- cubic AlN in F-43m, cubic, carriers: electrons: HSE06 with spin-orbit coupling where it matters, over all directions mean electron mass 0.37 electron masses
- (123)-oriented Fe5Pt6Ge surface in Immm, orthorhombic: r2SCAN work function 4.9 eV
- CdAsP in Pna2_1, orthorhombic: an optimally tuned hybrid (PBE-based, with a spin-orbit correction) calculated excess of the least direct gap over the band gap, by the optimally tuned hybrid 0.12 eV
- ZrRuAs in P-62m: r²SCAN+rVV10 calculated band gap 0.0 eV [measured: band gap 0 eV (a metal, no gap)]
- AlHF2 in C2/c, monoclinic: r²SCAN+rVV10 depth of the self-trapped hole's level 4.51 eV, hole self-trapping energy 1.81 eV, hole hopping barrier 0.554 eV
- Nd2CuIn3 in P3m1, trigonal: r2SCAN shear modulus 41 GPa, Young's modulus 102 GPa
- IrNb9Se20 in P-1, triclinic: r²SCAN+rVV10 volume 22 Å³ per atom
- CdGeO3 ilmenite in R-3, rhombohedral: r2SCAN electronic permittivity by r2SCAN 4.20
- ilmenite-type ZnTiO3 in R-3, (10-14) surface, against: GaAs: HSE06, as a correction to r²SCAN ionisation energy by HSE06 8.35 eV, electron affinity by HSE06 3.57 eV
- Nd2PtGe3 in Pmm2, orthorhombic: r2SCAN energy of formation -1.0 eV per atom
- CsGd2Ag3Te5 in Cmcm, orthorhombic: r2SCAN energy of formation -1.1 eV per atom
- NaTaO3 in R3c: r2SCAN calculated band gap 3.4 eV [measured: NaTaO3 (Pnma): optical gap 4.0 eV (at room temperature, from the onset of optical absorption)]
- (10-10)-oriented Pd5AuIn3 surface in P6_3/mcm, hexagonal: r2SCAN surface energy 1.2 J/m²
- SrCuF4 in I4/mcm: HSE06 calculated least direct gap 5.61 eV, density 4.38 g/cm³, energy above competing phases -12 meV/atom
- SrBiVO5 in P-1, triclinic: r²SCAN+rVV10 energy of formation -2.6 eV per atom
- Cd5OS4 in I-4, tetragonal: a fit to the RPA's screening (on r²SCAN's bands) inverse range of the screening 1.24 Å⁻¹